Computed values

crystal	space group	case	observed	functional	theoretical bandgap [eV]
YNbO₄	P4̄m2, tetragonal	under an applied pressure of 5 GPa	YNbO4 (C2/c) at ambient pressure: band gap 4.4 eV (transmittance)	SCAN	2.0
GeTiO₄	F4̄3m, cubic	-	-	DFT (r2SCAN)	4.8
Li₅BiO	F4̄3m, cubic	under an applied pressure of 4 GPa	-	DFT-PBEsol	0.5
ordered InAs₀.₅Sb₀.₅	P3m1, trigonal	in the unit cell of Ga₂AsSb	InAs0.5Sb0.5 (alloy, zinc blende, F-43m): band gap 0.11 eV (film, 5 K, magneto-infrared transmission)	DFT-PBE	0.0
GaAl₂SbAs₂	I4̄m2, tetragonal	-	-	DFT-PBE	0.7
Al2O3	Pna21	+2.4% biaxial strain in the (010) plane, other dimensions held	unstrained Al2O3 (phase not stated): band gap 8.8 eV (direct)	DFT (r2SCAN)	5.5
MoSSe	P6̄m2, hexagonal	uniaxial strain ∥ [112̄0]: -1.5%, transverse dimensions constant	MoSSe (Janus 1H monolayer, P3m1): optical gap 1.75 eV (monolayer, 77 K, photoluminescence)	HSEsol	1.2
Ni₂ZrTiO₆	R3, rhombohedral	-	-	PW91	1.2